DFT results

CsCl-type ScRu by B3LYP -> formation energy from the elements -0.82 eV per atom; vs measured: formation enthalpy -89 kJ/mol (give or take 0.023, by direct synthesis calorimetry)
cervantite (SbO<sub>2</sub>) by r2SCAN -> unit-cell parameter a 5.465 Å, unit cell dimension b 4.844 Å, c-axis lattice parameter 11.861 Å; vs measured: a = 5.444, b = 4.809, c = 11.769 Å (cervantite (orthorhombic), 300 K, powder XRD full-profile refinement, on the paper's own axes)
Er in P63/mmc by revPBE+D3 (remark: 4f moments left out) -> net magnetization 0.00 μB/atom; vs measured: saturation moment per atom 9 μB
CeRhIn5 in P4/mmm by rVV10 -> volume per atom 24.6 Å^3/atom
CrCl<sub>2</sub> in Pnnm, no. 58 by LAK -> volume per atom 23.7 Å^3/atom; vs measured: volume 22.88 Å³/atom (diffraction)
BaEr2CuO5 in Pnma by r2SCAN+rVV10 -> unit-cell parameter a 12.018 Å, unit cell dimension b 5.598 Å, c-axis lattice parameter 7.035 Å; vs measured: a = 12.12, b = 5.613, c = 7.093 Å (diffraction, on the paper's own axes)
sigma-Ta<sub>2</sub>Al in P4<sub>2</sub>/mnm, no. 136 by PBEsol -> unit-cell parameter a 9.852 Å, c-axis lattice parameter 5.162 Å; vs measured: a = 9.828, c = 5.232 Å (Nb2Al type)
pyrochlore La<sub>2</sub>Hf<sub>2</sub>O<sub>7</sub> by RPBE -> volume per atom 14.8 Å^3/atom
ErAG (Er<sub>3</sub>Al<sub>5</sub>O<sub>12</sub>) by SCAN -> unit-cell parameter a 11.902 Å; vs measured: a = 11.983 Å (295 K, diffraction)
monazite CePO<sub>4</sub> by HSE06+D3 -> net magnetization 0.17 μB/atom
OsGe2 in C2/m by rev-vdW-DF2 -> formation energy from the elements -0.06 eV per atom
Ba<sub>3</sub>Gd<sub>2</sub>P<sub>4</sub>S<sub>16</sub> in Pbcn, no. 60 by PBE+D3 -> volume per atom 24.4 Å^3/atom; vs measured: volume 24.87 Å³/atom (293 K, diffraction)
filled skutterudite CeOs<sub>4</sub>P<sub>12</sub> by PBE0 -> spin moment of cerium 0.89 μB
Ti<sub>5</sub>Si<sub>3</sub> in P6<sub>3</sub>/mcm, no. 193 by r2SCANh -> volume per atom 15.2 Å^3/atom; vs measured: volume 15.57 Å³/atom (diffraction)
Cs<sub>2</sub>Hg<sub>3</sub>I<sub>8</sub> in Cm, no. 8 by MS2 -> formation energy from the elements -0.74 eV per atom
EuGa<sub>2</sub>Se<sub>4</sub> in Fddd, no. 70 by LDA -> formation energy from the elements -1.02 eV per atom
phenacite-type Li<sub>2</sub>MoO<sub>4</sub> by rVV10 -> unit-cell parameter a 14.366 Å, c-axis lattice parameter 9.587 Å; vs measured: a = 14.24 Å
CoFe2O4 in Imma by PBE+D3 (remark: D3 may have made this false; in the model cell's axes, which needn't be the real crystal's) -> elastic constant C<sub>11</sub> 275 GPa, elastic constant C<sub>12</sub> 126 GPa, elastic constant C<sub>13</sub> 142 GPa, elastic constant C<sub>33</sub> 234 GPa, elastic constant C<sub>44</sub> 58.1 GPa, elastic constant C<sub>66</sub> 47.4 GPa
ZnGa<sub>2</sub>O<sub>4</sub> spinel by PET-OMat, Reuss's bound at 300 K, on a structure that the potential relaxed and DFT didn't -> K<sub>0</sub> 159 GPa; vs measured: bulk modulus 233 GPa (spinel)
Cs<sub>3</sub>Bi<sub>2</sub>I<sub>6</sub>Cl<sub>3</sub> in P-3m1, no. 164, at the r2SCAN+rVV10 geometry by HISS -> calculated E<sub>gap</sub> 2.87 eV; vs measured: optical gap 2.07 eV
GdNi in Cmcm, no. 63 by r2SCAN -> formation energy from the elements -0.31 eV per atom; vs measured: formation enthalpy -60.6 kJ/mol (powder, direct synthesis calorimetry)
rutile ZnF2 in P42/mnm by rev-vdW-DF2 -> formation energy from the elements -2.40 eV per atom; vs measured: formation enthalpy -176 kcal/mol (rutile)
P-phase NaNbO<sub>3</sub>, geometry: r2SCAN by HSE06 -> calculated direct gap E<sub>g</sub>^dir 3.87 eV; vs measured: smallest direct gap 4.45 eV (295 K, spectroscopic ellipsometry)
chalcopyrite CuAlS2 in I-42d by SCAN -> unit-cell parameter a 5.279 Å, c-axis lattice parameter 10.470 Å; vs measured: a = 5.323, c = 10.44 Å (chalcopyrite, 298 K)